Simulation summary

Calculations on CdZnO2 [P3m1] with DFT-PBEsol yield an a of 3.384 Å, a unit-cell edge length c of 11.25 Å, a ρ of 6.243 g/cm3 and an average nearest-neighbor distance of 2.040 Å.
With DFT-PBE, we obtain for orthorhombic SnZnCdO$_4$ [#51] (-0.8% equibiaxial strain in (001)) an a of 6.218 Å, a cell length b of 3.280 Å, a unit-cell edge length c of 9.157 Å, a ρ of 6.411 g/cm3, an average nearest-neighbor distance of 2.057 Å and a minimum first-shell distance around Sn of 2.003 Å.
With DFT-PBEsol, we obtain for Nb7Co6 [R-3m] an a of 4.915 Å, a unit-cell edge length c of 25.76 Å, a ρ of 9.281 g/cm3, an average nearest-neighbor distance of 2.515 Å, a minimum first-shell distance around Nb of 2.489 Å and a longest Nb bond length in the first coordination shell of 3.122 Å.
With DFT-PBEsol, we obtain for orthorhombic Cu$_5$Pd$_5$EuK [#35] (+0.75% equibiaxial strain in (001)) an a of 5.457 Å, a cell length b of 9.121 Å, a unit-cell edge length c of 8.036 Å, a ρ of 8.642 g/cm3, an average nearest-neighbor distance of 2.591 Å and a minimum first-shell distance around Eu of 3.069 Å.
With PBE+D3(BJ), we obtain for rhombohedral NiPtTe$_2$ [#160] (+0.75% equibiaxial strain in (0001)) an a of 3.910 Å, a unit-cell edge length c of 18.76 Å, a ρ of 10.21 g/cm3, an average nearest-neighbor distance of 2.547 Å, a minimum first-shell distance around Pt of 2.596 Å and a longest Pt bond length in the first coordination shell of 2.617 Å.
Calculations on rhombohedral Co$_6$LuNaO$_8$ [#148] with PBE+U yield an a of 8.002 Å and a unit-cell edge length c of 9.743 Å.
With DFT-r2SCAN, we obtain for orthorhombic TaTiC$_2$ [#59] (uniaxial [100] strain of +2.4%) an a of 3.187 Å, a cell length b of 4.391 Å, a unit-cell edge length c of 6.175 Å, a ρ of 9.716 g/cm3, an average nearest-neighbor distance of 2.196 Å and a minimum first-shell distance around Ta of 2.196 Å.
With DFT-PBEsol, we obtain for Al3P2As [C222] (+0.8% biaxial strain in the (001) plane) an a of 5.584 Å, a cell length b of 16.75 Å, a unit-cell edge length c of 5.494 Å, a ρ of 2.816 g/cm3, an average nearest-neighbor distance of 2.393 Å and a minimum first-shell distance around Al of 2.380 Å.
Calculations on trigonal PbSiGe$_2$ [#156] with DFT-PBEsol yield an a of 4.155 Å, a unit-cell edge length c of 13.87 Å, a ρ of 6.092 g/cm3, an average nearest-neighbor distance of 2.501 Å, a minimum first-shell distance around Pb of 2.613 Å and a longest Pb bond length in the first coordination shell of 2.728 Å.
Calculations on Ti3IrSi4 [Pm] (-1.6% biaxial strain in the (001) plane) with DFT-r2SCAN yield an a of 4.837 Å, a cell length b of 3.700 Å, a unit-cell edge length c of 6.354 Å, a ρ of 6.548 g/cm3, an average nearest-neighbor distance of 2.447 Å and a minimum first-shell distance around Ir of 2.447 Å.
Calculations on hexagonal PbLi$_2$Si [#194] (under an applied pressure of 0.5 GPa) with DFT-PBEsol yield an a of 4.824 Å, a unit-cell edge length c of 8.486 Å, a ρ of 4.839 g/cm3, an average nearest-neighbor distance of 2.778 Å, a minimum first-shell distance around Si of 2.785 Å and a longest Si bond length in the first coordination shell of 3.111 Å.
Calculations on trigonal NbTaN$_2$ [#150] (uniaxial [1$\bar{1}$00] strain of -0.75%) with DFT-PBEsol yield an a of 5.160 Å, a unit-cell edge length c of 5.796 Å, a ρ of 11.19 g/cm3, an average nearest-neighbor distance of 2.071 Å, a minimum first-shell distance around Nb of 2.036 Å and a longest Nb bond length in the first coordination shell of 2.160 Å.
With DFT-PBEsol, we obtain for cubic PtMg [#198] an a of 5.028 Å, a ρ of 11.47 g/cm3 and an average nearest-neighbor distance of 2.634 Å. When it is measured, a = 4.863 Å (FeSi type (B20)).
Calculations on hexagonal Ni$_7$Ca$_2$B$_3$ [#191] with DFT-PBE yield an a of 5.052 Å and a unit-cell edge length c of 12.81 Å.
Calculations on monoclinic AlGaAsSb [#8] with DFT-PBE yield an a of 15.67 Å, a cell length b of 4.214 Å, a unit-cell edge length c of 7.311 Å, a ρ of 4.555 g/cm3, an average nearest-neighbor distance of 2.548 Å and a conventional-cell β of 117.6 deg.
With DFT-PBEsol, we obtain for cubic Cd$_4$TeS$_3$ [#215] (uniaxial [111] strain of +2.4%) an a of 6.016 Å, a ρ of 5.139 g/cm3, an average nearest-neighbor distance of 2.580 Å, a minimum first-shell distance around S of 2.551 Å, a longest S bond length in the first coordination shell of 2.565 Å and a mean lateral strain ε$_{lat}$ of -0.753 %.
With rev-vdW-DF2, we obtain for orthorhombic Pb$_4$SSe$_2$Te [#25] (-3% equibiaxial strain in (001)) an a of 4.264 Å, a cell length b of 12.72 Å, a unit-cell edge length c of 4.294 Å, a ρ of 8.177 g/cm3, an average nearest-neighbor distance of 2.938 Å and a minimum first-shell distance around Pb of 2.837 Å.
Calculations on tetragonal GaInCu$_2$Se$_4$ [#82] with DFT-PBEsol yield an a of 5.675 Å, a unit-cell edge length c of 11.38 Å, a ρ of 5.689 g/cm3, an average nearest-neighbor distance of 2.426 Å, a minimum first-shell distance around In of 2.604 Å and a longest In bond length in the first coordination shell of 2.604 Å.
With PBE+U, we obtain for hexagonal Ga$_2$Ni$_3$Eu [#191] an a of 9.215 Å and a unit-cell edge length c of 3.868 Å.
Calculations on rhombohedral Al$_4$In$_3$P$_3$As$_4$ [#160] (-1.6% equibiaxial strain in (0001)) with DFT-PBEsol yield an a of 4.009 Å, a unit-cell edge length c of 70.69 Å, a ρ of 4.279 g/cm3, an average nearest-neighbor distance of 2.466 Å, a minimum first-shell distance around In of 2.498 Å and a longest In bond length in the first coordination shell of 2.551 Å.
Calculations on hexagonal WTaS$_4$ [#187] with PBE+D3(BJ) yield an a of 3.227 Å, a unit-cell edge length c of 12.03 Å, a ρ of 7.543 g/cm3 and an average nearest-neighbor distance of 2.436 Å.
Calculations on monoclinic SiSn [#8] with DFT-r2SCAN yield an a of 13.87 Å, a cell length b of 4.237 Å, a unit-cell edge length c of 10.40 Å, a ρ of 4.546 g/cm3, an average nearest-neighbor distance of 2.504 Å and a conventional-cell β of 118.7 deg.
With DFT-r2SCAN, we obtain for BaMnSb2 [I4/mmm] (at 4 GPa) an a of 4.372 Å, a unit-cell edge length c of 23.85 Å, a ρ of 6.350 g/cm3, an average nearest-neighbor distance of 3.005 Å, a minimum first-shell distance around Mn of 2.721 Å and a longest Mn bond length in the first coordination shell of 2.721 Å. Experiment gives BaMnSb2 (I4/mmm) at ambient pressure a = 4.53, c = 24.34 Å (diffraction).
Calculations on monoclinic SnSTe [#11] (+1% equibiaxial strain in (010)) with PBE+D3(BJ) yield an a of 6.159 Å, a cell length b of 3.840 Å, a unit-cell edge length c of 6.809 Å, a ρ of 5.746 g/cm3, an average nearest-neighbor distance of 2.724 Å and a minimum first-shell distance around Sn of 2.617 Å.
With PBE+U, we obtain for orthorhombic NiK$_2$P$_2$O$_7$ [#18] an a of 7.905 Å, a cell length b of 8.200 Å and a unit-cell edge length c of 5.656 Å.
Calculations on Er$_{2}$FeBC [Pnma] with DFT-PBE yield an a of 6.367 Å, a cell length b of 5.023 Å and a unit-cell edge length c of 9.708 Å.
Calculations on orthorhombic ZrHf$_4$Pb$_5$O$_{15}$ [#35] (+1% equibiaxial strain in (001)) with DFT-PBE yield an a of 5.943 Å, a cell length b of 29.71 Å, a unit-cell edge length c of 4.207 Å, a ρ of 9.306 g/cm3, an average nearest-neighbor distance of 2.154 Å and a minimum first-shell distance around Zr of 1.984 Å.
Calculations on orthorhombic Al$_2$B$_4$N$_5$P [#38] with PBE+D3(BJ) yield an a of 6.378 Å, a cell length b of 8.104 Å, a unit-cell edge length c of 5.867 Å, a ρ of 2.171 g/cm3 and an average nearest-neighbor distance of 1.484 Å.
With DFT-PBEsol, we obtain for Si5GeN8 [Pm] (-1.5% uniaxial strain along [100]) an a of 7.581 Å, a cell length b of 2.954 Å, a unit-cell edge length c of 7.739 Å, a ρ of 3.569 g/cm3, an average nearest-neighbor distance of 1.744 Å and a minimum first-shell distance around N of 1.725 Å.
Calculations on orthorhombic PtIrMoW [#25] (uniaxial [001] strain of -2%) with DFT-r2SCAN yield an a of 2.770 Å, a cell length b of 4.490 Å, a unit-cell edge length c of 4.782 Å, a ρ of 18.63 g/cm3, an average nearest-neighbor distance of 2.744 Å and a minimum first-shell distance around Mo of 2.743 Å.
Calculations on tetragonal Ru$_2$LaLiO$_6$ [#123] (under an applied pressure of 20 GPa) with DFT-PBE yield an a of 3.833 Å, a unit-cell edge length c of 7.508 Å, a ρ of 6.682 g/cm3, an average nearest-neighbor distance of 2.037 Å, a minimum first-shell distance around La of 2.578 Å and a longest La bond length in the first coordination shell of 2.711 Å.
Calculations on orthorhombic TaBiTe$_4$ [#31] with PBE+D3(BJ) yield an a of 3.863 Å, a cell length b of 7.461 Å, a unit-cell edge length c of 12.69 Å, a ρ of 8.174 g/cm3, an average nearest-neighbor distance of 2.823 Å and a minimum first-shell distance around Te of 2.708 Å.